| Formula | Symmetry | Functional | Cell volume per atom [A^3/atom] | experimental value |
|---|---|---|---|---|
| Te1 Zn1 | P6422, #181 | DFT-PBEsol | 25 | Te1 Zn1 (F-43m): volume = 28.22 Å³/atom (diffraction) |
| ordered Cs0.5Rb0.5 | P4/mmm, #123 | SevenNet-l3i5 (machine-learned potential) | 102 | - |
| Er5Pr4Cr10Ge10 | Immm | DFT-PBE | 20 | - |
| ordered Ga0.75Al0.25As | P3m1, #156 | GFN1-xTB (tight binding) | 23 | - |